According to GW (G0W0 from PBE), Al2PAs in No. 156 ((0001) plane strained biaxially by +3.6%, remaining dimensions unchanged) has a computed E_g^dir of 2.236 eV.

At the HSE06 hybrid DFT level, zinc-blende ZnS in F-43m (-3% biaxial strain in the (001) plane, other dimensions held) shows a computed E_g^dir of 3.746 eV. Measurements on unstrained ZnS (sphalerite, F-43m) find a band gap of 3.6 eV (at Γ).

At the GW (G0W0 from PBE) level, CaCd2As2 in No. 164 shows a computed E_g^dir of 0.813 eV.

At the B3LYP level, lithium arsenide in No. 194 (uniaxial strain ε = +1% along [0001]) shows a computed E_g^dir of 3.083 eV.

At the r2SCAN meta-GGA level, cubic strontium chloride (at a pressure of 1.5 GPa) shows a computed E_g^dir of 6.011 eV. When SrCl2 (Fm-3m) at ambient pressure is measured, the band gap is 7.5 eV (Cl K and L2).

At the HSE06@PBE level, NaMgAs in P4/nmm (+1% biaxial strain in the (001) plane) shows a computed E_g^dir of 1.709 eV.

According to GW (G0W0 from LDA), GeSi3 in P-4m2 (+1.2% biaxial strain in the (110) plane) has a computed E_g^dir of 1.089 eV.

At the GW (G0W0 from PBE) level, 3C-SiC in F-43m (+1% biaxial strain in the (001) plane, other dimensions held) shows a computed E_g^dir of 5.558 eV. Experiment gives unstrained SiC (3C, F-43m) a smallest direct gap of 6.0 eV (298 K).

At the DFT (PBEsol) level, B2NP in No. 156 (at a pressure of 3 GPa) shows a computed E_g^dir of 0.997 eV.

According to DFT (PBEsol), MgTe in F-43m has a computed E_g^dir of 2.353 eV. When MgTe (F-43m) is measured, the band gap is 3.5 eV (quoted in the Experimental column of Table 1).

At the HSE06@PBE level, potassium chloride shows a computed E_g^dir of 6.548 eV. Experimentally, it has a band gap of 8.7 eV.

According to DFT-LDA, KLiSe in P4/nmm has a computed E_g^dir of 2.718 eV.

At the DFT (PBEsol) level, Ga2AlP3 in I-4m2 shows a computed E_g^dir of 1.670 eV.

According to AM05, InAlP2 in No. 115 (constrained to the GaAlP2 lattice) has a computed E_g^dir of 1.201 eV. In the lab, Al0.5In0.5P (alloy, F-43m) shows a smallest direct gap of 2.69 eV (film, 5 K).

According to HSE06@PBE, Ca3BN3 in No. 123 ((001) plane strained biaxially by -3.6%, remaining dimensions unchanged) has a computed E_g^dir of 1.642 eV.

According to r2SCAN meta-GGA, α-GeTe in R3m (-0.8% biaxial strain in the (0001) plane) has a computed E_g^dir of 0.855 eV.